Simulation summary

compound & symmetry & system & experimental value & functional & remark & result \\
\hline
InGa$_3$N$_4$ & Cm, monoclinic & +1% biaxial strain in the (100) plane & In0.25Ga0.75N (alloy, wurtzite, P63mc): band gap 2.71 eV (film, spectroscopic ellipsometry) & HSE06@PBE & - & calculated smallest valence-to-conduction band gap at the same k-point 1.890 eV \\
MgCd$_2$Te$_3$ & Imm2, orthorhombic & - & - & PBE0@PBE & - & calculated energy band gap 2.7 eV \\
Na$_2$TaNbO$_6$ & R3, rhombohedral & - & - & GGA-PBE & doubtful: it includes the strain energy of another functional's geometry & formation energy from the elements -2.6 eV atom⁻¹ \\
Zr$_2$SiGe & Pmn2$_1$, orthorhombic & -3% biaxial strain in the (001) plane & - & GGA-PBEsol & - & atomic volume 17 Å³ per atom \\
InAl3As3Sb & Ima2 & on the lattice of GaAl3As3Sb & - & HSE06+D3(BJ) & - & calculated energy band gap 1.5 eV \\
CuBiBr$_4$ & R$\bar{3}$m, rhombohedral & - & - & r²SCAN & - & atomic volume 29 Å³ per atom \\
FePt$_2$Li & P4/mmm, tetragonal & on the lattice of FePt2Ni & - & WC & - & density of electronic states g(E) within roughly 0.2 eV on either side of the Fermi level 0.745 states/eV per atom; Fermi velocity averaged over the Fermi surface 3.758 10⁵ m/s; DOS spin polarization near E$_F$ -45.43 %; largest single-site spin moment (m$_{max}$) 3.110 μ_B \\
RuPtGa$_2$ & P4/mmm, tetragonal & - & - & GGA-PBEsol & doubtful: it includes the strain energy of another functional's geometry & formation energy from the elements -0.5 eV atom⁻¹ \\
Ba$_2$BiTaO$_6$ & R$\bar{3}$, rhombohedral & -1.5% biaxial strain in the (10-10) plane & - & GGA-PBEsol & - & atomic volume 15 Å³ per atom \\
AuAg$_3$In$_2$ & P$\bar{6}$m2, hexagonal & +2.4% biaxial strain in the (0001) plane & - & GGA-PBEsol & - & density of electronic states g(E) within roughly 0.2 eV on either side of the Fermi level 0.222 states/eV per atom; E(ε) − E(0) 13.54 meV/atom; direction-averaged in-plane stress σ$_{ip}$ (positive for tension) 4.822 GPa \\
LaCu$_2$ & P6/mmm, hexagonal & at 6 GPa & LaCu2 (P6/mmm) at ambient pressure: volume 20.81 Å³/atom (diffraction) & GGA-PBEsol & - & atomic volume 18 Å³ per atom \\
CaNiPCl & I$\bar{4}$m2, tetragonal & - & - & MACE-MPA-0 (machine-learned potential) & without LO-TO splitting & highest optical phonon frequency at Γ 365 cm-1 \\